[r²SCAN+rVV10 on rescaled r²SCAN geometries] cobalt silicide (CoSi₂) (Fm3̄m): E_f = -0.43 eV atom⁻¹ [experiment: formation enthalpy = -98.7 kJ/mol (powder, 298 K, Knudsen effusion mass spectrometry)]